Computed values

Q: What does PBEsol+SOC give for cubic Ni7Cd [Fm-3m, No. 225] (lattice fixed to that of Ni7Zn) (remark: doubtful)?
A: The net magnetization is 0.37 μB/atom.

Task: estimate the r²SCAN result for monoclinic LuMn6FeO12 [C2/m, No. 12].
Answer: largest local spin magnetic moment μ_spin 3.930 μ_B

Task: estimate the HSE06+D3(BJ) result for trigonal TiPt2S3Se3 [P3m1, No. 156] (remark: doubtful).
Answer: theoretical direct gap Eg,dir 0.816 eV

Task: estimate the OFR2 result for cubic Zn3MgO [Pm-3m, No. 221].
Answer: volume per atom 15.1 A^3/atom

Q: What does HSE give for monoclinic VAu4 [C2/m, No. 12] (under biaxial strain of +3% in the (100) plane, other dimensions fixed)?
A: The net magnetization is 0.00 μB/atom.
When unstrained VAu4 (phase not stated) is measured, the saturation moment per atom is 0.166 μB (4.2 K, at 44 kOe, ordered by annealing under compression).

Q: What does r²SCAN give for monoclinic La4CuO7 [C2/m, No. 12] (ε_[100] = -0.8%, uniaxial)?
A: The volume per atom is 15.1 A^3/atom.

Task: estimate the GGA-PBEsol result for rhombohedral AgTlO2 [R-3m, No. 166].
Answer: bulk modulus B0 102 GPa

Task: estimate the MACE-MPA-0 (machine-learned potential) result for monoclinic Pb6SSeTe4 [Cm, No. 8] ((100) in-plane biaxial strain of -1%).
Answer: volume per atom 32.7 A^3/atom

Task: estimate the HSE result for orthorhombic FePtNi14 [Amm2, No. 38] (remark: doubtful: it includes the strain energy of another functional's geometry).
Answer: E_f -0.16 eV atom⁻¹

Task: estimate the rev-vdW-DF2 result for monoclinic bismuth selenide iodide [P21/m, No. 11].
Answer: volume per atom 35.6 A^3/atom
In the lab, BiSeI (Pnma) shows a volume of 32.34 Å³/atom (293 K, diffraction).

Task: estimate the r²SCAN+D3(BJ) result for triclinic C34H26 [P-1, No. 2] (at p = 1 GPa).
Answer: min. optical phonon freq. at Γ (imag. as negative) 67.01 cm-1

Q: What does GAM give for monoclinic ordered Sn0.2Ge0.8Se [C2/m, No. 12]?
A: The E_f is -0.11 eV atom⁻¹.

Q: What does GGA-PBEsol give for monoclinic Ag3AuIn5Sn3 [Cm, No. 8]?
A: The volume per atom is 23.9 A^3/atom.

Task: estimate the r²SCAN result for rhombohedral Ca4Ag3Ge [R-3m, No. 166] (ε_[11-20] = +1.6%, uniaxial).
Answer: theoretical band-gap energy 0.00 eV

Q: What does GGA-PBEsol give for orthorhombic BaIrGa2 [Cmcm, No. 63]?
A: The volume per atom is 22.7 A^3/atom.

Task: estimate the GGA-PBEsol result for VPdAu6 [C2/m].
Answer: net magnetization 0.30 μB/atom

Task: estimate the MGGAC result for triclinic Sc2Si4O11 [P-1, No. 2] (at p = 3 GPa).
Answer: theoretical direct gap Eg,dir 5.066 eV

Task: estimate the MACE-MPA-0 (machine-learned potential) result for tetragonal FeRhAu [P4/nmm, No. 129].
Answer: bulk modulus B0 158 GPa

Task: estimate the GGA-PBEsol result for monoclinic Sr3CuRuO6 [C2/c, No. 15].
Answer: net magnetization 0.17 μB/atom

Q: What does r²SCAN give for cubic UIn3 [Pm-3m, No. 221]?
A: The bulk modulus B0 is 69 GPa.

Task: estimate the DD-RSH-CAM result for C6H18B3Cl6N3Pb3 [R3c].
Answer: theoretical direct gap Eg,dir 5.889 eV

Q: What does HISS give for tetragonal BaCdO2 [P4/mmm, No. 123]?
A: The isotropic shear modulus μ (Hill approximation) is 48.80 GPa, the VRH Young's modulus is 126.2 GPa, the elastic stiffness c11 is 154.8 GPa, the elastic stiffness c12 is 77.60 GPa, the elastic stiffness c13 is 65.02 GPa and the elastic stiffness c33 is 189.3 GPa.

Task: estimate the LDA result for rhombohedral Pt5Pd3 [R-3m, No. 166].
Answer: electronic DOS in a window of about ±0.2 eV centered on the Fermi energy 1.918 states/eV per atom

Q: What does HSE give for tetragonal Rb2SrCdSb2 [P-4m2, No. 115]?
A: The theoretical direct gap Eg,dir is 1.149 eV and the hole eff. mass (directional harmonic avg.) is 0.681 m₀.